First-principles data

| compound | space group | case | theory | remark | result | observed |
|---|---|---|---|---|---|---|
| Sn2Pt3S2Se8 | P3m1 | tellurium-for-sulfur substitution (next to 3 Pt), 1 in every 6 substituted | rVV10 | - | DOS near EF (about ±0.4 eV) 0.223 states/eV per atom | - |
| NbWTe4 | P-3m1 | neutral tungsten vacancy defect, relative to the pure elements, supercell of 48 atoms | HSE06 | doubtful: it includes the strain energy of another functional's geometry | formation energy 2.96 eV | - |
| Co2GaGe2 | P-3m1 | - | HSE06 | - | DOS near EF (about ±0.2 eV) 0.234 states/eV per atom | - |
| Rb2TiBr4I2 (010) | C2/m | 7.5-Å-thick slab | AM05 | doubtful: it includes the strain energy of another functional's geometry | surface formation energy 0.07 J m⁻² | - |
| CoCu3Al | I4mm | - | LDA | - | DOS near EF (about ±0.2 eV) 0.781 states/eV per atom; spin polarisation near the Fermi level -55.60 %; largest atomic spin magnetic moment 1.440 Bohr magnetons | - |
| SnZnSSe | - | gallium-for-zinc substitution in a sheet, 1 in every 9 substituted | r²SCAN | - | lattice parameter a 3.853 Å; out-of-plane distance between the outermost atoms 4.990 Å; ⟨dNN⟩ (dopant site, 3-fold coordination) 2.265 Å; relative change in area per atom -1.204 % | - |
| NaBC | P63/mmc | (11-20) surface, 8.4 Å film | r2SCAN+D3(BJ)-ATM | - | valence band maximum below the vacuum level 3.20 eV | - |
| HfTe2Cl2 | C2/m | - | rev-vdW-DF2 | - | DOS near EF (about ±0.4 eV) 0.189 states/eV per atom | - |
| Bi5Sb3S12 | Pm | - | HSE06+D3 | - | average distance d_avg from Sb to the 3 nearest atoms 2.577 Å; average distance d_avg from Bi to the 3 nearest atoms 2.651 Å | - |
| helvine (Be3Mn4Si3O12S) | - | - | HSE06 | not the ground state | calculated bandgap 4.18 eV | - |
| MgPd3Cu2 | - | (10-10) film, about 7 Å thick ({211} on the underlying cubic axes), with Au for the outermost Cu | PBEsol | - | work function 5.03 eV | - |
| Y2IrNi | P4/mmm | neutral iridium on the yttrium site, relative to the pure elements, supercell of 32 atoms | HSE06 | doubtful: it includes the strain energy of another functional's geometry | formation energy 2.78 eV | - |
| tricalcium tungstate | R-3 | bromine-for-oxygen substitution (site 2 of 2), 1 in every 24 substituted | DD-r2SCANH | - | calculated largest Eg near the Fermi energy 3.363 eV; calculated HOMO-LUMO energy gap ΔEHL 2.611 eV; net spin magnetisation per cell 1 Bohr magnetons; largest atomic spin magnetic moment 0.501 Bohr magnetons | undoped Ca3WO6 (P21/c): band gap = 3.6 eV (powder, diffuse reflectance) |
| CsVI3 | P63/mmc | (10-10) surface, 6.9 Å film | r²SCAN | not the ground state | valence band maximum below the vacuum level 3.88 eV | - |
| PtAg3 | Pm-3m | Zn substituting for Ag, 1 in 24 | vdW-DF-cx | - | DOS near EF (about ±0.4 eV) 0.293 states/eV per atom | - |
| HgZn5Se2Te4 | P3 | Bi substituting for Se (next to 4 Zn), 25% Bi | r²SCAN | - | lattice parameter a 7.411 Å; c-axis length 7.127 Å; ⟨dNN⟩ (dopant site, 4-fold coordination) 2.664 Å; relative change in volume per atom 2.332 % | - |
| Ti3WGe4Si4 | P2 | - | r²SCAN | - | lattice parameter a 6.023 Å; unit-cell edge length b 4.837 Å; c-axis length 6.044 Å | - |
| Ge5Si9C2 | Pmm2 | As substituting for Ge (next to 1 C), 1 in 20 | BEEF-vdW | doubtful: it includes the strain energy of another functional's geometry | substitutional energy 0.64 eV | - |
| Zr2MoGe6 | C222 | - | HSE06 | - | calculated bandgap 0.00 eV | - |
| CaMgZnGe2 | F222 | - | PBEsol | - | volume 20.2 Å³/atom | - |
| AuCu (110) | Pm-3m | 4.3-Å-thick slab | r2SCAN+SOC | - | work function 5.01 eV | - |
| HgGa4Sb4Te | R3m | Sn substituting for Sb (site 3 of 4), 1 in 16 | rVV10 | doubtful: it includes the strain energy of another functional's geometry | substitutional energy 0.50 eV | - |
| HfZr2N3 | P-6m2 | neutral native nitrogen interstitial, 48 atoms per supercell | r2SCAN+rVV10 | - | DOS near EF (about ±0.4 eV) 0.236 states/eV per atom | - |
| Co3Cu5 (11-20) | R-3m | 3.7-Å-thick slab | r²SCAN | - | work function 4.38 eV | - |